Calculated properties

## CdCl2-type NiCl2 [R-3m]
r2SCAN+U+rVV10 results
electric field gradient (EFG) V_zz at nickel nuclei: 0.26 ×10²¹ V/m²
nickel electric field gradient (EFG) asymmetry parameter: 0.00
modulus of the nickel nuclear quadrupole coupling e²Qq/h: 1.00 MHz
highest nuclear quadrupole resonance frequency of nickel: 0.500 MHz
electric field gradient (EFG) V_zz at chlorine nuclei: -3.11 ×10²¹ V/m²
chlorine electric field gradient (EFG) asymmetry parameter: 0.00

## CrMnRuSi [F-43m]
r²SCAN results
cell volume per atom: 12.8 Å^3/atom

## LiZn4As3 [R-3m]
r²SCAN results
electric field gradient (EFG) V_zz at lithium nuclei: 0.008 ×10²¹ V/m²
lithium electric field gradient (EFG) asymmetry parameter: 0.00
modulus of the lithium nuclear quadrupole coupling e²Qq/h: 0.0075 MHz
highest nuclear quadrupole resonance frequency of lithium: 0.0037 MHz

## Ce5V2O12 [P1]
r2SCAN+U results
enthalpy of formation: -3.48 eV atom⁻¹

## NbSeS [P63mc]
r2SCAN+rVV10 shifted to the HSE06 gap results
n_∞: 4.70
ε_inf: 22.1
refractive index at 589 nm: 2.87
double refraction at long wavelengths: 1.726
refractive-index anisotropy at 589 nm: 0.717
direct-transition absorption onset at α = 1 × 10⁴ cm⁻¹: 0.64 eV

## Al2B12H12 [Fm-3]
r2SCAN with spin–orbit coupling results
spin-splitting energy ΔE (VB): 0.00 meV
valence-band linear Rashba/Dresselhaus spin-splitting coefficient: 0.00 eV Å
energy separation of the spin-split conduction bands: 0.00 meV
coefficient α of the linear-in-k spin splitting in the conduction band: 0.00 eV Å

## C6H16GaNO [P21]
r2SCAN+rVV10 results
modulus of the gallium nuclear quadrupole coupling e²Qq/h: 65.1 MHz
highest nuclear quadrupole resonance frequency of gallium: 36.3 MHz
electric field gradient (EFG) V_zz at oxygen nuclei: 15.7 ×10²¹ V/m²
oxygen electric field gradient (EFG) asymmetry parameter: 0.55
modulus of the oxygen nuclear quadrupole coupling e²Qq/h: 9.70 MHz
highest nuclear quadrupole resonance frequency of oxygen: 2.76 MHz

## LaPdPb [P-62m]
r²SCAN results
mean interband ε″ (800–2500 nm): 36

## Y5PdTe4 [I4/m]
r2SCAN+rVV10 results
enthalpy of formation: -1.41 eV atom⁻¹

## La2YIn [I4/mmm]
r²SCAN results
product of resistivity and electron mean free path along the least favourable axis: 19.2 ×10⁻¹⁶ Ω m²

## Na2CaP2S6·8H2O [C2/c]
r2SCAN+rVV10 results
bulk modulus B_0: 29 GPa

## Li3MnAl2O6 [P-1]
r2SCAN+U results
electric field gradient (EFG) V_zz at manganese nuclei: 6.28 ×10²¹ V/m²
manganese electric field gradient (EFG) asymmetry parameter: 0.24
modulus of the manganese nuclear quadrupole coupling e²Qq/h: 50.1 MHz
highest nuclear quadrupole resonance frequency of manganese: 14.9 MHz

## PbSO3 [Pnma]
r²SCAN results
cell volume per atom: 14.8 Å^3/atom
measured: PbSO3 (P21/m): volume 14.77 Å³/atom (diffraction)

## Cs2KTbCl6 [Fm-3m]
r2SCAN+rVV10 results
remark: 4f levels left out
ΔE_hull: 13 meV per atom
density: 3.29 g/cm3

## Sm2Ti2O5S2 [I4/mmm]
r2SCAN shifted to the HSE06 gap results
refractive index for 589 nm light polarised normal to the c axis: 2.50
c-axis refractive index at 589 nm: 2.54

## FeInVF6 [C2]
r2SCAN+U results
occupation n_3d per V atom: 2.9
centroid of the occupied V 3d PDOS (E_VBM = 0): -2.63 eV
occupation n_2p per F atom: 5.6
centroid of the occupied F 2p PDOS (E_VBM = 0): -5.23 eV

## Co2Rh3Pd [Cmcm]
r²SCAN results
net magnetization: 1.03 T
spin polarisation at the Fermi level: -20 %

## Sc2FeNiC [P4/mmm]
r²SCAN results
C11: 263 GPa
C12: 45.6 GPa
C13: 39.5 GPa
C33: 332 GPa
C44: 44.5 GPa
C66: 51.9 GPa

## Pd2Pt8Cu [C2/m]
r²SCAN results
first-neighbor distance r(Pd–Cu): 2.66 angstrom
nearest-neighbour Pt–Pt distance: 2.67 angstrom

## ScAgSn2 [P4/mmm]
r²SCAN results
CIE L*: 84
color coordinate a*: -2
CIE b*: 6
C* value in CIELAB color space: 6

## Ca5Mg19Si12 [P-62m]
r²SCAN results
mean Ca Bader volume: 15.8 Å^3
mean Mg Bader volume: 7.0 Å^3
mean Si Bader volume: 46.3 Å^3

## Bi5O7F [P-1]
r2SCAN+rVV10 shifted to the HSE06 gap results
589 nm refractive index along an indicatrix axis inclined at 36° to b: 2.31
n(589 nm) at 51° from c: 2.34
refractive index (589 nm, nearly ⊥ bc plane): 2.42

## Cu4TiTe4 [I-42m]
r²SCAN results
electron mass m* in the basal (ab) plane: 1.1 m0
c-axis electron effective mass: 0.86 m0

## CaMgBe2H8 [P-3]
r2SCAN shifted to the HSE06 gap results
n_∞: 1.82
ε_inf: 3.31
refractive index at 589 nm: 1.86
double refraction at long wavelengths: 0.003
refractive-index anisotropy at 589 nm: 0.002
ν_d: 28

## WTe3 [P21/c]
r2SCAN+rVV10 results
enthalpy of formation: -0.01 eV atom⁻¹

## Hf3Pd2Zn4 [C2/m]
r²SCAN results
unscreened plasma energy of the conduction electrons: 4.13 eV
smallest principal value of unscreened ħω_p: 3.31 eV
lowest-energy plasmon: 14.93 eV
−ε′/ε″ (633 nm): 0.13
solar energy absorption of an opaque layer: 39 %
fraction of daylight transmitted by a 10-nm-thick film: 20 %

## Li2Pb3Se4 [C2/m]
r2SCAN+rVV10 results
m_e* along b: 0.20 m0
effective electron mass at 13° to the c direction: 0.22 m0
m_n* at 13° to the bc-plane normal: 0.34 m0

## NaFe3V3O12 [P1]
r2SCAN+U shifted to the HSE06 gap results
n_∞: 2.24
ε_inf: 5.00
refractive index at 589 nm: 2.26
double refraction at long wavelengths: 0.095
refractive-index anisotropy at 589 nm: 0.162
direct-transition absorption onset at α = 1 × 10⁴ cm⁻¹: 1.11 eV

## C6H8GdNO9S [P-1]
r2SCAN+rVV10 results
electric field gradient (EFG) V_zz at nitrogen nuclei: -3.60 ×10²¹ V/m²
nitrogen electric field gradient (EFG) asymmetry parameter: 0.59
modulus of the nitrogen nuclear quadrupole coupling e²Qq/h: 1.78 MHz
highest nuclear quadrupole resonance frequency of nitrogen: 1.59 MHz
electric field gradient (EFG) V_zz at gadolinium nuclei: -5.56 ×10²¹ V/m²
gadolinium electric field gradient (EFG) asymmetry parameter: 0.74

## SiO2 [P212121]
HSE results
calculated band gap E_g: 7.50 eV
measured: SiO2 (phase not stated): band gap 9.0 eV (300 K)

## Ba4AuSn [C2/c]
r²SCAN results
Fermi-level density of states g(E_F) in the presence of SOC: 0.71 per eV per atom

## Na4Ni(P2O7)F2 [Imma]
r2SCAN+U shifted to the HSE06 gap results
n_a(589 nm): 1.51
refractive index n along [010] at λ = 589 nm: 1.52
c-axis refractive index at 589 nm: 1.52